Calculated properties

Mn₂O(PO₄) (C2/c); r2SCAN+U; mean atomic volume: 11.6 Å3/atom
rutile-type SiO₂; r2SCAN; mean atomic volume: 7.8 Å3/atom; vs observed: volume = 7.75 Å³/atom (diffraction)
Sc2AlSi2 (P4/mbm); r2SCAN; mean atomic volume: 17.3 Å3/atom
Al₂HfSe₅ (P3m1); r2SCAN+rVV10; mean atomic volume: 23.8 Å3/atom